Computed values

| Formula | Symmetry | System | lab value | Theory | Result |
|---|---|---|---|---|---|
| NdMgZn₂ | No. 225 | - | - | PBE | enthalpy of formation -0.3 eV/atom |
| AlN | F-43m | - | AlN (F-43m): smallest direct gap = 5.93 eV (film, spectroscopic ellipsometry) | HSE06 | calculated direct band gap 5.55 eV |
| β-AgI | - | - | volume = 34.03 Å³/atom (diffraction) | r2SCAN+rVV10 | average volume per atom 35 Å3/atom |
| ordered Cs₀.₅K₀.₅O | No. 189 | - | - | r2SCAN+rVV10 | ρ 4.07 g/cm^3; formation energy with respect to competing phases 31 meV/atom; cohesive energy 3.05 eV/atom |
| half-Heusler YbAuBi | - | no spin | - | r2SCAN | enthalpy of formation -0.8 eV/atom |
| Co₅F₁₂ | No. 2 | - | - | r2SCAN+U | ρ 4.03 g/cm^3; formation energy with respect to competing phases 67 meV/atom; density of states at the Fermi level 0.47 per eV per atom |
| Bi₃O₃(OH)F₂ | No. 1 | no spin | - | r2SCAN | ρ 8.33 g/cm^3; cohesive energy 3.81 eV/atom |
| KSbO₃ | No. 227 | - | - | r2SCAN+rVV10 | ρ 4.84 g/cm^3; formation energy with respect to competing phases 19 meV/atom; cohesive energy 4.28 eV/atom |
| IrPS | P213 | start: r²SCAN | - | G0W0@r2SCAN | min. Eg^dir (G0W0, r2SCAN start) 3.16 eV; direct QP gap minus fundamental QP gap (G_0W_0 from r2SCAN) 0.68 eV |
| LaMgAlSi₂ | No. 156 | - | - | r2SCAN | average volume per atom 23 Å3/atom |
| ReBe2BC | P63/mmc | no spin | - | r2SCAN | average volume per atom 8 Å3/atom |
| Sn₂Ge₅Te₂I₁₀ | No. 164 | - | - | r2SCAN+rVV10 | enthalpy of formation -0.3 eV/atom |
| VCoSbAs | No. 156 | - | - | r2SCAN | enthalpy of formation -0.3 eV/atom |
| WMo2S5 | Cm | - | - | HSE06 | calculated direct band gap 0.89 eV |
| Ti₃BC | No. 166 | - | - | r2SCAN | ρ 4.47 g/cm^3; cohesive energy 6.31 eV/atom; density of states at the Fermi level 0.68 per eV per atom |
| Li₃CrO₄ | No. 215 | - | - | r2SCAN+U | ρ 1.77 g/cm^3; formation energy with respect to competing phases 228 meV/atom |
| CrSeO4 | Pm | - | - | r2SCAN | max. atomic moment 2.34 μ_B; μ0M 0.00 T; energetic preference for ferromagnetism over the lowest-lying alternative ordering -4 meV per magnetic atom |
| VOF | No. 29 | - | - | r2SCAN | average volume per atom 11 Å3/atom |
| BiSI | No. 156 | - | BiSI (Pnma): formation enthalpy = -120 kJ/mol (at 298 K, by electromotive force measurements) | r2SCAN+D4 | enthalpy of formation -0.5 eV/atom |
| Li5PdSb2 | Pn-3m | - | - | r2SCAN | enthalpy of formation -0.7 eV/atom |
| Cs₂Hf₆O₁₃ | No. 12 | - | - | r2SCANh | calculated energy band gap 5.8 eV |
| CaLuIr3Si | R-3m | - | - | r2SCAN | enthalpy of formation -0.9 eV/atom |
| SrSiO₃ | No. 8 | - | - | r2SCAN | electronic dielectric permittivity εel (r2SCAN meta-GGA) 2.66 |
| RbLi₂YF₆ | No. 11 | - | - | r2SCAN | average volume per atom 12 Å3/atom |
| Hf₂NbCo₄RhB₂ | No. 127 | - | - | r2SCAN | enthalpy of formation -0.5 eV/atom |
| MnCuGe | No. 216 | - | - | r2SCAN | bulk modulus B0 103 GPa |
| TlF-I | - | - | volume = 21.91 Å³/atom (diffraction) | r2SCAN+rVV10 | average volume per atom 21 Å3/atom |
| Ba₂PtO₂ | No. 139 | - | - | DD-r2SCANH with spin-orbit coupling | calculated energy band gap 1.6 eV |
| RbInS2 | I4/mcm | - | - | r2SCAN | ρ 3.97 g/cm^3; formation energy with respect to competing phases 39 meV/atom; cohesive energy 3.40 eV/atom |
| LiBiO2 | P-42m | - | - | r2SCAN | enthalpy of formation -1.6 eV/atom |
| antifluorite Li2S | Fm-3m | - | - | HSE06 | calculated energy band gap 4.3 eV |
| TiRhGa | No. 194 | - | - | r2SCAN | magnetic moment per atom 0.0 Bohr magnetons per atom |